Computed values

Q: What does r2SCAN+rVV10 give for Ni3In2Se (P-6m2) (remark: the magnetic order is undecided)?
A: The largest atomic magnetic moment is 0.05 μB, the J_s is 0.02 T, the abs(P(E_F)) is 17 % and the lowest energy among non-FM spin configurations, referenced to FM is 0.0 meV per magnetic atom.

Task: estimate the r2SCAN+rVV10 result for CoTmCsS3 (Cmcm) (remark: 4f moments left out).
Answer: largest atomic magnetic moment 2.25 μB, J_s 0.00 T and lowest energy among non-FM spin configurations, referenced to FM -51 meV per magnetic atom

Q: What does r2SCAN give for CoBe7 (Fm-3m)?
A: The largest atomic magnetic moment is 0.96 μB, the J_s is 0.00 T, the abs(P(E_F)) is 0.00 % and the lowest energy among non-FM spin configurations, referenced to FM is -11 meV per magnetic atom.

Task: estimate the r2SCAN result for Al2NiDy2Ca2Sr2O11 (C2/m) (remark: 4f moments left out).
Answer: largest atomic magnetic moment 1.52 μB, J_s 0.00 T and lowest energy among non-FM spin configurations, referenced to FM -112 meV per magnetic atom

Q: What does HSE06 give for CrAcS3 (Pnma)?
A: The largest atomic magnetic moment is 2.74 μB, the J_s is 0.00 T and the lowest energy among non-FM spin configurations, referenced to FM is -41 meV per magnetic atom.

Task: estimate the r2SCAN result for IrMgBa2O6 (Fm-3m).
Answer: largest atomic magnetic moment 1.10 μB, J_s 0.00 T and lowest energy among non-FM spin configurations, referenced to FM -66 meV per magnetic atom

Task: estimate the r2SCAN result for CoYC (P42/mmc).
Answer: largest atomic magnetic moment 1.36 μB, J_s 0.00 T, abs(P(E_F)) 0.00 % and lowest energy among non-FM spin configurations, referenced to FM -71 meV per magnetic atom

Q: What does r2SCAN give for Ni5O6 (R-3m)?
A: The largest atomic magnetic moment is 1.58 μB, the J_s is 0.00 T and the lowest energy among non-FM spin configurations, referenced to FM is -140 meV per magnetic atom.

Q: What does r2SCAN+U give for Nb2Fe2Pb3BaO12 (Aem2)?
A: The largest atomic magnetic moment is 3.94 μB, the J_s is 0.00 T and the lowest energy among non-FM spin configurations, referenced to FM is -175 meV per magnetic atom.

As measured, FeO (Fm-3m) has an ordered moment of 4.03 μB (for Fe, for the composition Fe₀.₉₉O, at 8 K, by neutron diffraction, on a powder).
Q: What does r2SCAN+U give for FeO (I-4m2)?
A: The largest atomic magnetic moment is 3.30 μB, the J_s is 0.00 T and the lowest energy among non-FM spin configurations, referenced to FM is -127 meV per magnetic atom.

Q: What does r2SCAN give for Cs2GaP (I-4)?
A: The largest atomic magnetic moment is 0.06 μB, the J_s is 0.03 T and the abs(P(E_F)) is 62 %.

Q: What does r2SCAN+U+rVV10 give for AlCuF5 (C2/c)?
A: The largest atomic magnetic moment is 0.82 μB, the J_s is 0.00 T and the lowest energy among non-FM spin configurations, referenced to FM is -1 meV per magnetic atom.

Q: What does r2SCAN+U give for CoMg15O16 (P4/mmm)?
A: The largest atomic magnetic moment is 2.59 μB and the lowest energy among non-FM spin configurations, referenced to FM is -34 meV per magnetic atom.

Task: estimate the r2SCAN result for NaF2 (I4/mmm) (remark: the magnetic order is undecided).
Answer: largest atomic magnetic moment 0.49 μB, J_s 0.32 T and lowest energy among non-FM spin configurations, referenced to FM 1 meV per magnetic atom

Q: What does r2SCAN+rVV10 give for Ru2FeTi3P3 (Amm2) (remark: the magnetic order is undecided)?
A: The largest atomic magnetic moment is 1.90 μB, the J_s is 0.18 T, the abs(P(E_F)) is 21 % and the lowest energy among non-FM spin configurations, referenced to FM is 2 meV per magnetic atom.

Q: What does r2SCAN+U give for GaFeBP3O12 (P63)?
A: The largest atomic magnetic moment is 4.00 μB, the J_s is 0.00 T and the lowest energy among non-FM spin configurations, referenced to FM is -8 meV per magnetic atom.

Task: estimate the HSE06 result for Ba2SrIr2O9 (Cm) (remark: the magnetic order is undecided).
Answer: largest atomic magnetic moment 1.06 μB, J_s 0.00 T and lowest energy among non-FM spin configurations, referenced to FM -27 meV per magnetic atom

Q: What does r2SCAN+rVV10 give for CoZn2S3 (I-4m2)?
A: The largest atomic magnetic moment is 2.25 μB, the J_s is 0.00 T and the lowest energy among non-FM spin configurations, referenced to FM is -128 meV per magnetic atom.

When CrF2 (P21/c) is measured, the ordered moment is 3.96 μB (for Cr, 4.2 K).
Task: estimate the r2SCAN+U result for CrF2 (P21/c).
Answer: largest atomic magnetic moment 3.12 μB, J_s 1.19 T and lowest energy among non-FM spin configurations, referenced to FM 2 meV per magnetic atom

Task: estimate the r2SCAN result for Co4MnHf (F-43m).
Answer: largest atomic magnetic moment 3.77 μB, J_s 1.44 T, abs(P(E_F)) 62 % and lowest energy among non-FM spin configurations, referenced to FM 96 meV per magnetic atom

Q: What does r2SCAN give for AlCo2Fe3 (P-3m1)?
A: The largest atomic magnetic moment is 2.88 μB, the J_s is 1.80 T, the abs(P(E_F)) is 17 % and the lowest energy among non-FM spin configurations, referenced to FM is 108 meV per magnetic atom.

Q: What does r2SCAN+rVV10 give for PtY4S2 (Cmcm) (remark: the magnetic order is undecided)?
A: The largest atomic magnetic moment is 0.04 μB, the J_s is 0.03 T and the abs(P(E_F)) is 6 %.

Task: estimate the r2SCAN+U result for Mo2ZnO4 (Fd-3m).
Answer: largest atomic magnetic moment 1.74 μB, J_s 0.00 T and lowest energy among non-FM spin configurations, referenced to FM -226 meV per magnetic atom

Task: estimate the r2SCAN+U result for VTaBa2O6 (I4/mmm).
Answer: largest atomic magnetic moment 1.51 μB, J_s 0.00 T and lowest energy among non-FM spin configurations, referenced to FM -28 meV per magnetic atom

Task: estimate the r2SCAN+U result for Fe4PbSr6O10Cl6 (P-4m2).
Answer: largest atomic magnetic moment 3.78 μB, J_s 0.00 T and lowest energy among non-FM spin configurations, referenced to FM -300 meV per magnetic atom

Q: What does r2SCAN give for LiTiO2 (I41/amd) (remark: the magnetic order is undecided)?
A: The largest atomic magnetic moment is 0.29 μB, the J_s is 0.00 T, the abs(P(E_F)) is 0.00 % and the lowest energy among non-FM spin configurations, referenced to FM is -5 meV per magnetic atom.

Task: estimate the r2SCAN+U result for MnPb2O4 (P-421c).
Answer: largest atomic magnetic moment 2.61 μB, J_s 0.00 T and lowest energy among non-FM spin configurations, referenced to FM -1 meV per magnetic atom

Task: estimate the revTPSS result for AlFe3Sc2 (R-3m).
Answer: largest atomic magnetic moment 1.61 μB, J_s 0.50 T, abs(P(E_F)) 15 % and lowest energy among non-FM spin configurations, referenced to FM 7 meV per magnetic atom

Task: estimate the r2SCAN result for USi2 (I41/amd) (remark: the magnetic order is undecided).
Answer: largest atomic magnetic moment 2.15 μB, J_s 0.00 T, abs(P(E_F)) 0.00 % and lowest energy among non-FM spin configurations, referenced to FM -2 meV per magnetic atom

When Fe0.7Ni0.3 (alloy) is measured, the saturation moment per atom is 2.272 μB (2 K, mean moment, mainly bcc with minor fcc before annealing).
Task: estimate the r2SCAN result for Ni3Fe7 (C2/m).
Answer: largest atomic magnetic moment 2.99 μB, J_s 2.23 T, abs(P(E_F)) 60 % and lowest energy among non-FM spin configurations, referenced to FM 77 meV per magnetic atom

Task: estimate the r2SCAN result for GeRuO4 (Cmmm).
Answer: largest atomic magnetic moment 1.07 μB and J_s 0.00 T

Task: estimate the r2SCAN result for Tc3O8 (P4/mmm) (remark: the magnetic order is undecided).
Answer: largest atomic magnetic moment 0.46 μB, J_s 0.00 T, abs(P(E_F)) 0.00 % and lowest energy among non-FM spin configurations, referenced to FM -1 meV per magnetic atom